r²SCAN predicts that tetragonal SrPdCuAs2 in No. 129 has a cell volume per atom of 19 Å^3/atom.
r2SCAN+rVV10 gives orthorhombic FrAgThTe3 in No. 63 a mean Bader basin volume V_Bader of Fr of 43.3 Å³, a mean Bader basin volume V_Bader of Ag of 23.2 Å³, a mean Bader basin volume V_Bader of Th of 23.6 Å³ and a mean Bader basin volume V_Bader of Te of 45.4 Å³.
r²SCAN predicts that orthorhombic Ba6MgCu2 in No. 71 has a magnetization of 0.007 T and a spin polarisation P(E_F) of -17 %.
r²SCAN gives orthorhombic In2SnMoO8 in No. 65 a ∂E_g/∂p of 15.2 meV/GPa, a calculated ∂E_g/∂(ln V) of -2.72 eV, a calculated derivative of the smallest direct gap with respect to ln V of -2.68 eV and a bulk modulus of 179 GPa.
r²SCAN predicts that Ba2Pd4In3Ga in P-4m2 has a real permittivity ε′ at 633 nm of -12 and an absorptive part ε_2 of the complex permittivity for 633 nm light of 13.
r2SCAN+rVV10 predicts that monoclinic C3H6Cl4CuN2O in No. 14 has a stiffness coefficient c11 of 37.8 GPa, a stiffness coefficient c12 of 19.9 GPa, a stiffness coefficient c13 of 8.5 GPa, a stiffness coefficient c22 of 24.8 GPa, a stiffness coefficient c23 of 11.3 GPa and a stiffness coefficient c33 of 27.0 GPa.
r²SCAN gives rhombohedral WB2 in No. 166 a K_0 of 322 GPa. Experimentally, WB2 (P63/mmc) has a bulk modulus of 349 GPa (powder, ultrasonic).
r2SCAN+rVV10 gives Sr2CaBiP in P4/mmm a B/G of 1.37, a longitudinal wave velocity of 4.10 km s⁻¹, a transverse sound velocity of 2.49 km s⁻¹, a Debye-averaged speed of sound of 2.75 km s⁻¹, a Debye temp. of 250 K and a minimal lattice thermal conductivity (k_min) of 0.47 W m⁻¹ K⁻¹.